When MgSO4 (Pnma) is measured, the volume is 11.35 Å³/atom (diffraction). At the PET-OMat-S (machine-learned potential) level, MgSO<sub>4</sub> (magnesium sulphate) in I4<sub>1</sub>/amd shows a volume per atom of 10.6 Å^3/atom. According to PET-OMat-S (machine-learned potential), CdZnTe2 in Pmm2 (-1% biaxial strain in the (001) plane) has a lowest Γ-point phonon frequency excluding acoustic modes (imaginary reported as negative) of 28.56 cm^-1. Experiment gives SiC (3-layer polytype, F-43m) a highest zone-centre phonon of 795 cm⁻¹ (Raman). According to PBEsol, SiC (silicon carbide) in P4<sub>2</sub>/mnm (remark: without LO-TO splitting) has a highest-frequency Γ mode without LO–TO splitting of 901 cm^-1. At the LDA level, the calcium indium aluminum sulfide CaInAlS<sub>4</sub> in Cmcm (remark: doubtful) shows a direction-averaged hole mass m<sub>h</sub> (harmonic mean) of 1.368 m_e. At the HSE06 level, Nb<sub>4</sub>GaC<sub>2</sub>P in P-6m2 shows a calculated energy band gap of 0.00 eV. According to PET-OMAD-S (machine-learned potential), the mercury aluminum selenide HgAl<sub>2</sub>Se<sub>2</sub> in R-3m (remark: doubtful: it relaxed to a cell whose proportions differ from the given one's by over 8%) has a volume per atom of 26.3 Å^3/atom. According to PBEsol, ScAl<sub>4</sub>Sb<sub>3</sub>P<sub>2</sub> in P1 has a density of 3.684 g/cm^3, a mean distance to the closest neighbouring atom of 2.483 Å, a unit-cell edge length a of 5.972 Å, a lattice parameter b of 7.137 Å, a cell parameter along the c axis of 7.298 Å and an average distance between P and its 4 nearest neighbours of 2.411 Å. At the r2SCAN level, Heusler TiRu<sub>2</sub>Al in Fm-3m shows a volume per atom of 13.9 Å^3/atom. At the PBEsol level, zinc-blende gallium bismuthide in F-43m shows a maximum zone-centre phonon frequency ω<sub>max</sub> of the modelled cell of 184.9 cm^-1, a Poisson's ratio (Voigt–Reuss–Hill average) of 0.282, a longitudinal sound speed in the polycrystalline material of 3.115 km/s, a polycrystalline shear wave velocity of 1.716 km/s and a Debye temperature from elastic constants of 179.9 K. According to LDA, HgAl<sub>4</sub>Sb<sub>4</sub>S in R3m has a calculated lowest direct bandgap of 0.244 eV. At the WC level, intermetallic TiPtNiZn in I-4m2 (-0.75% [100] uniaxial strain) (remark: doubtful: the average over energy may be far from the value at the Fermi level itself, and can even change the other way) shows a near-Fermi-level density of states (DOS, window half-width ≈ 0.2 eV) of 0.624 states/eV per atom. Measurements on SiS2 (bulk chain structure of edge-sharing tetrahedra, Ibam) find a highest zone-centre phonon of 630 cm⁻¹ (Raman). At the HSE06+D3(BJ) level, SiS<sub>2</sub> (silicon disulfide) in P2<sub>1</sub>/c (remark: without LO-TO splitting) shows a highest-frequency Γ mode without LO–TO splitting of 620 cm^-1. According to optB86b-vdW, TaMo<sub>3</sub>Se<sub>7</sub>Te in P3m1 has a near-Fermi-level density of states (DOS, window half-width ≈ 0.4 eV) of 0.244 states/eV per atom. At the PBEsol level, LaPtGe<sub>2</sub>Si in I4mm shows an incompressibility of 114 GPa. At the CHGNet 0.3.0 (machine-learned potential) level, Pb<sub>2</sub>Sb<sub>2</sub>O<sub>4</sub>BrCl in Amm2 (-1.6% [001] uniaxial strain) (remark: doubtful: it relaxed to a cell whose proportions differ from the given one's by over 8%) shows an energy difference ΔE with respect to the unstrained lattice of 0.294 meV atom⁻¹ and an axial stress under uniaxial loading (tensile positive) of -0.287 GPa. At the r2SCAN+rVV10 level, Sn<sub>2</sub>Se<sub>3</sub> (tin sesquiselenide) in C2/m shows a near-Fermi-level density of states (DOS, window half-width ≈ 0.4 eV) of 0.391 states/eV per atom. At the HLE16 level, Li<sub>4</sub>IClBr<sub>2</sub> in I-4 shows a calculated energy band gap of 6.81 eV. According to LDA, LiSiNO in R3m has a conduction-band effective mass of 0.46 m_e. According to PBEsol, the silver mercury selenide Ag<sub>2</sub>HgSe<sub>4</sub> in I4<sub>1</sub>/a has a polycrystalline shear modulus in the Voigt-Reuss-Hill approximation of 6.31 GPa, a Hill Young's modulus E<sub>H</sub> of 18.08 GPa, a C11 of 60.96 GPa, a C12 of 56.24 GPa, a C13 of 30.41 GPa and a C33 of 56.47 GPa. As measured, CuAsS (Pnma) has a = 11.347, b = 3.753, c = 5.453 Å (298 K, diffraction, on the paper's own axes). As measured, CuAsS (lautite, Pna21) has a density of 4.9 g/cm³ (measured). At the r2SCAN level, lautite (CuAsS) shows a density of 4.898 g/cm^3, a mean distance to the closest neighbouring atom of 2.271 Å, a unit-cell edge length a of 11.34 Å, a lattice parameter b of 3.770 Å, a cell parameter along the c axis of 5.407 Å and an average distance from the S site to its 4 nearest neighbors of 2.281 Å. According to PET-OMat-S (machine-learned potential), Mg<sub>2</sub>Cd<sub>2</sub>Zn<sub>2</sub>TeSe<sub>5</sub> in Pm has a volume per atom of 27.9 Å^3/atom. According to MACE-MPA-0 (machine-learned potential), intermetallic Pt<sub>7</sub>Ni in Fm-3m (biaxial ε<sub>∥</sub> = +1%, (001) plane) has an energy difference ΔE with respect to the unstrained lattice of 1.876 meV atom⁻¹ and a half-trace of the in-plane stress tensor (compression negative) of 1.905 GPa. At the PBEsol level, intermetallic IrRhZnGa in F-43m (biaxial ε<sub>∥</sub> = +1.5%, (110) plane) shows a lowest Γ-point phonon frequency excluding acoustic modes (imaginary reported as negative) of 149.1 cm^-1. According to SevenNet-0 (machine-learned potential), CaCrF6 in R-3 (remark: without LO-TO splitting) has a highest-frequency Γ mode without LO–TO splitting of 582 cm^-1. According to HSE06+D3(BJ), WMoSe<sub>2</sub>S<sub>2</sub> in P1 has a volume per atom of 17.8 Å^3/atom. According to optB88-vdW, SrAs<sub>2</sub>Se<sub>2</sub>S<sub>2</sub> in P1 (remark: doubtful) has a direction-averaged hole mass m<sub>h</sub> (harmonic mean) of 1.297 m_e. At the r2SCAN level, Ta4RhCu in Cmmm shows a near-Fermi-level density of states (DOS, window half-width ≈ 0.2 eV) of 0.892 states/eV per atom. At the PBEsol level, GeTiO<sub>4</sub> in C222<sub>1</sub> shows a lowest Γ-point phonon frequency excluding acoustic modes (imaginary reported as negative) of -28.44 cm^-1. At the PBEsol level, MoB3 in R-3m (+0.8% biaxial strain in the (0001) plane) (remark: without LO-TO splitting) shows a highest-frequency Γ mode without LO–TO splitting of 939 cm^-1. According to PBEsol, the lithium scandium iridium arsenide LiScIrAs in F-43m (remark: without LO-TO splitting) has a highest-frequency Γ mode without LO–TO splitting of 378 cm^-1. At the BEEF-vdW level, Rb<sub>4</sub>ClBr<sub>3</sub> in Pm-3m (+1.2% [110] uniaxial strain) shows a lowest Γ-point phonon frequency excluding acoustic modes (imaginary reported as negative) of 28.05 cm^-1. At the LDA level, NaCO3 in R-3c shows a volume per atom of 11.7 Å^3/atom.